perovskite KZnF3 (Pm-3m) by DFT (PBEsol) -> V/N 13.4 A^3/atom [experimental value: volume 13.29 Å³/atom (diffraction)]
Ca2Ge (Fm-3m) by DFT (r2SCAN) -> ΔHf -0.71 eV per atom
CsNa7Fe2O6 (cesium sodium iron oxide) (C2/m) by PBE+U -> total magnetic moment per atom 0.50 μ_B/atom
Al5GaP6 (aluminum gallium phosphide) (P31m) by vdW-DF-C09 (remark: doubtful: it includes the strain energy of another functional's geometry) -> ΔHf -0.55 eV per atom